Computed values

compound & space group & method & remark & mean atomic volume [Å^3/atom] & lab value \\
\hline
PoGa$_{2}$Se$_{4}$ & I4/m & DFT (r2SCAN) & - & 27.6 & - \\
AgBS2 & C2/c & DFT (r2SCAN) & - & 19.8 & - \\
WRuCu$_{2}$ & P4/mmm & DFT-PBEsol & - & 13.0 & - \\
YInV$_{2}$O$_{8}$ & I$\bar{4}$m2 & DFT (r2SCAN) & - & 12.8 & - \\
Mg2Hf2Zn3Cd & Fmmm & GAM & - & 19.1 & - \\
Y$_{6}$BiSb$_{2}$O$_{6}$ & Fmmm & DFT (r2SCAN) & - & 19.8 & - \\
La5NO2SeS3 & Cm & SevenNet-0 (machine-learned potential) & - & 22.7 & - \\
Cr$_{2}$Pd$_{2}$C & R$\bar{3}$m & DFT-PBEsol & - & 11.5 & - \\
RuCo2NiPtAl5 & Amm2 & DFT (r2SCAN) & - & 12.5 & - \\
Cd3SSeTe & P63mc & PET-OMAD-S (machine-learned potential) & - & 28.9 & - \\
Sc$_{5}$Ag$_{4}$Zn & P4/mmm & r²SCAN+D3(BJ)-ATM & - & 19.4 & - \\
Ga$_{8}$Sn & I4/mmm & PET-MAD-S 1.6 (machine-learned potential) & - & 19.1 & - \\
BaSnO$_{3}$ & R$\bar{3}$c & rigid-ion Morse (force field) & - & 14.0 & BaSnO3 (Pm-3m): volume 13.87 Å³/atom (diffraction) \\
Sc$_{4}$AgZn$_{5}$ & P4/mmm & DFT (r2SCAN) & - & 17.8 & - \\
Sc7Ga5Ge6O30 & P1 & DFT (r2SCAN) & - & 12.0 & - \\
Y6Ni6AlGa2 & Immm & DFT (r2SCAN) & - & 18.5 & - \\
ZrGe$_{3}$O$_{8}$ & P2 & SevenNet-l3i5 (machine-learned potential) & - & 10.4 & - \\
TaCuGe & Pnma & r²SCAN+SOC & - & 14.6 & - \\
TiAsSe$_{4}$ & P2/m & rev-vdW-DF2 & - & 22.7 & - \\
CaHfIrGa & F$\bar{4}$3m & DFT-PBEsol & - & 17.3 & - \\
Cs2InCrI6 & Fm-3m & DFT (r2SCAN) & not the ground state & 43.2 & - \\
ordered PbSr$_{0.5}$Ca$_{0.5}$Te$_{2}$ & P2/m & r²SCANh & - & 35.1 & - \\
ordered Mg$_{0.5}$Zn$_{0.5}$S & Pmc2$_{1}$ & DFT-PBEsol & - & 20.9 & - \\
KNa3Cu4S4 & C2/m & DFT (r2SCAN) & - & 18.7 & - \\
Hf$_{10}$ZrTiSn$_{4}$Ge$_{2}$ & Imm2 & SevenNet-0 (machine-learned potential) & - & 21.3 & - \\
PdPtAg$_{2}$O$_{4}$ & P2/m & DFT (LDA) & - & 12.8 & - \\
ordered Cs$_{1.5}$Rb$_{0.5}$AuP & Pm & DFT (r2SCAN) & - & 34.3 & - \\
LaYbH2O4 & Pm & TPSS & - & 11.9 & - \\
HgZn4S2Se3 & Cm & PET-OMAD-S (machine-learned potential) & - & 22.3 & - \\
CdSiN2 & I-42d & DFT (r2SCAN) & - & 11.8 & - \\
ordered V$_{3}$Te$_{0.5}$Se$_{0.5}$ & Pm$\bar{3}$ & WC & - & 13.8 & - \\
AcLaTl$_{2}$TeSe$_{3}$ & Pm & hybrid DFT (HSE06) & - & 35.1 & - \\